Computed values

rhombohedral NbSi$_7$C$_3$Ge$_5$ (space group R3m); GFN1-xTB (tight binding); density of states within about 0.4 eV of the Fermi level: 0.463 states/eV per atom
MgCuO₂ (space group I4mm); vdW-DF3-opt2; elastic constant C44: -7.14 GPa
MoVSSe₃ (space group P3m1); PBEsol+DMFT; theoretical band gap: 0.00 eV
monoclinic Hg$_5$S$_2$SeTe$_2$ (space group C2/m); EV93; theoretical band gap: 0.00 eV
TaNbWMo (space group P4/nmm); LAK; density of states within about 0.4 eV of the Fermi level: 0.745 states/eV per atom
La2MnPt3As4 (space group P-4m2), no spin; LDA (remark: doubtful: it includes the strain energy of another functional's geometry); energy relative to the ferromagnetic start: 84.47 meV per Mn atom
rhombohedral CdPb$_4$S$_4$Se (space group R3m), under uniaxial strain of +2.25% in the [11$\bar{2}$0] direction, other dimensions fixed; r2SCAN; mean distance to the nearest neighbour: 2.906 Å; shortest distance from Pb to its first shell of neighbours: 2.945 Å; longest distance from Pb to its first shell of neighbours: 3.104 Å
tetragonal SbPS (space group P4/nmm), in the unit cell of SbPSe; rev-vdW-DF2; density of states within about 0.2 eV of the Fermi level: 0.368 states/eV per atom
monoclinic Cs$_2$SnF$_2$Br$_4$ (space group C2/m); r2SCAN (remark: doubtful); hole mass (harmonic mean over directions): 1.319 m_e
trigonal Sn$_6$Ge$_5$Si$_5$ (space group P3m1); GFN1-xTB (tight binding); elastic constant C44: 20.72 GPa; Poisson's ratio (Hill average): 0.337; Vickers hardness (empirical estimate): 3.411 GPa; longitudinal speed of sound in a polycrystal: 4.383 km/s; transverse speed of sound in a polycrystal: 2.172 km/s; elastic Debye temperature: 243.9 K
tetragonal Ca$_3$Fe$_2$O$_5$I$_2$ (space group I4/mmm); WC; net magnetic moment: 0.67 μB per atom
half-Heusler ErNiSb; PBEsol; density of states within about 0.2 eV of the Fermi level: 2.609 states/eV per atom; mean Fermi velocity: 0.533 10⁵ m/s; spin polarisation near the Fermi level: -92.55 %; largest spin moment on one atom: 2.658 μB
tetragonal Fe$_4$Pd$_3$ (space group I4/mmm); PBEsol; volume: 13.0 Å³ per atom
orthorhombic RhCu$_2$Al$_4$ (space group Cmmm), +1% equibiaxial strain in (001); r2SCAN (remark: doubtful); energy relative to the unstrained cell: 2.337 meV/atom
orthorhombic MnFe$_8$Pd$_2$Ni (space group Pmm2), +1.2% uniaxial deformation along [001]; r2SCAN; net magnetic moment: 2.26 μB per atom
orthorhombic CuPtO$_3$ (space group Cmmm); MACE-MPA-0 (machine-learned potential); bulk modulus: 141 GPa
Pd4Te3SeBr8 (space group Cm); r2SCAN+D3(BJ); density: 6.099 g/cm³; mean distance to the nearest neighbour: 2.594 Å; lattice constant a: 13.55 Å; lattice constant b: 7.724 Å; lattice constant c: 8.782 Å; β of the conventional cell: 115.3 °
monoclinic Ag$_2$YAsO$_4$ (space group P2/m), in the unit cell of Na$_2$YAsO$_4$; r2SCAN; density of states within about 0.2 eV of the Fermi level: 0.025 states/eV per atom
rhombohedral Ni$_2$Se$_3$ (space group R$\bar{3}$); HSE06 (remark: doubtful: it includes the strain energy of another functional's geometry); formation energy: -0.29 eV per atom
cubic VTi$_2$ (space group Fd$\bar{3}$m); MACE-MPA-0 (machine-learned potential) (remark: without LO-TO splitting); highest zone-center phonon frequency: 109 cm⁻¹
monoclinic Pb$_2$MgZn$_3$S$_6$ (space group Pm); GLLB-SC; hole mass (harmonic mean over directions): 0.720 m_e
zinc-blende BP (space group F-43m); GFN1-xTB (tight binding); volume: 12.0 Å³ per atom [measured: volume = 11.68 Å³/atom (diffraction)]
tetragonal BaLaPt (space group P4/nmm), in the unit cell of BaCaPt; PBEsol; mean distance to the nearest neighbour: 3.027 Å; mean distance from the La site to its 4 nearest neighbours: 2.937 Å
hexagonal HfNi$_7$ (space group P$\bar{6}$m2); vdW-DF2; density of states within about 0.2 eV of the Fermi level: 1.672 states/eV per atom; spin polarisation near the Fermi level: -23.29 %; largest spin moment on one atom: 0.144 μB